With r2SCAN+D4, we obtain for Cu2SnS3 [Cc] a volume of 19.7 A^3/atom. Experiment gives it a volume of 20.06 Å³/atom (293 K, diffraction).